Crystal  Symmetry  System  Functional  Remark  Result  experiment
calcite-type vanadium borate  -  -2.4% (0001) biaxial strain  DFT (PBEsol)  -  mean atomic volume 8.6 Å3/atom  unstrained VBO3 (R-3c): volume = 8.64 Å³/atom (diffraction)
FeNi2TeO6  R3  -  MACE-MPA-0 (machine-learned potential)  -  G_Hill 65.42 GPa; polycrystalline Young's modulus (Hill) 175.3 GPa; elastic stiffness constant C11 285.0 GPa; elastic stiffness constant C12 146.8 GPa; elastic stiffness constant C13 122.0 GPa; elastic stiffness constant C33 293.4 GPa  -
GeSc2Se4  I-4m2  -  B3PW91  -  calculated band-gap energy 1.59 eV  -
Mo4Se5Te3  Pm  -0.5% (001) biaxial strain  PBE+D3(BJ)  without LO-TO splitting  highest Γ-point phonon frequency 332 1/cm  -
ScBiAl2O6  R3  -  DFT (PBE)  -  lattice parameter a 5.276 Å; c-axis lattice parameter 13.41 Å; density 6.224 g cm⁻³; mean NN distance 1.975 Å  -
CuAuZn2Ge2  R3m  -  PET-OMat-S (machine-learned potential)  without LO-TO splitting  highest Γ-point phonon frequency 211 1/cm  -
Co5B2Si  I4/mcm  -  DFT (PBE)  -  lattice parameter a 5.497 Å; c-axis lattice parameter 9.927 Å  -
Y2InGaO6  P-6m2  -  DFT (PBE)  -  directional harmonic mean hole mass ⟨1/mh*⟩⁻¹ 1.221 m_e  -
InVC2  P3m1  -  DFT (PBEsol)  doubtful  mean density of states in a window of roughly ±0.2 eV centred on EF 0.331 states/eV per atom  -
ReSeTe  -  2D slab  DFT (PBE)  -  mean NN distance 2.581 Å; height difference Δz between the highest and lowest atoms 3.666 Å; lattice parameter a 3.276 Å; lattice constant b 6.174 Å; ⟨d⟩ from the Re site to its 6 NNs 2.641 Å  -
AgNbS3  R3c  -  MACE-MPA-0+D3(BJ) (machine-learned potential)  without LO-TO splitting  highest Γ-point phonon frequency 390 1/cm  -
14H-silicon carbide  -  -  DFT (PBEsol)  -  lattice parameter a 3.085 Å; c-axis lattice parameter 35.31 Å; density 3.204 g cm⁻³; mean NN distance 1.889 Å; minimum Si–neighbor distance d_min 1.888 Å  a = 3.08, c = 35.277 Å (diffraction); SiC (6H, P63mc): density = 3.21 g/cm³ (calculated from cell, X-ray)
TiZrSe4  -  2D slab  HSE06 hybrid DFT  doubtful: the step to a band edge, which was taken from another method's bands, may not hold here  VBM depth below vacuum 5.51 eV  -
CrCuInAl  P4mm  -  DFT-LDA  not the ground state  mean density of states in a window of roughly ±0.2 eV centred on EF 0.556 states/eV per atom; average Fermi velocity 3.596 10⁵ m/s; spin polarization near the Fermi level -14.23 %; largest local magnetic moment (spin contribution) 2.085 μB  -
LuGaAl2O6  R3  -  DFT (PBE)  -  calculated band-gap energy 3.79 eV  -
1T-nickel ditelluride  -  uniaxially strained by -2% along [0001]  DFT-LDA  -  mean atomic volume 21.2 Å3/atom  unstrained NiTe2 (P-3m1): volume = 22.94 Å³/atom (diffraction)
FeTaO2Te2  P2/m  -  PET-OMat-S (machine-learned potential)  -  G_Hill 31.50 GPa; polycrystalline Young's modulus (Hill) 85.70 GPa; maximum phonon frequency at Γ (simulation cell) 575.2 1/cm; ν_VRH 0.360; aggregate compressional wave velocity VP 4.322 km/s; transverse sound velocity vt of the polycrystalline aggregate 2.019 km/s  -
SnPtSe4  -  2D slab, in-plane strain: +1%, biaxial  DFT (PBEsol)  -  calculated direct gap Eg,dir 1.296 eV  -
Co2SSb2O  Pm  -  r2SCAN meta-GGA  -  calculated band-gap energy 0.00 eV  -
TiCoAl2  Fm-3m  -  EAM (force field)  -  mean atomic volume 15.7 Å3/atom  -
ScInGa2O6  R3  R3 site ordering, fraction of unlike pairs = 50%  DFT (PBEsol)  doubtful  directional harmonic mean hole mass ⟨1/mh*⟩⁻¹ 2.511 m_e  -
ScGa5N6  Cm  -  DFT-LDA  -  effective mass of electrons 0.20 m_e  -
SnSi7  P-43m  under uniaxial strain of +1.5% in the [110] direction, other dimensions fixed  GW (G₀W₀@PBE)  -  calculated band-gap energy 0.60 eV  -
WCr2B3  Amm2  +1% (001) biaxial strain  DFT (PBEsol)  -  maximum first-shell bond length around boron 1.843 Å; strain along the (001) plane normal -0.667 %  -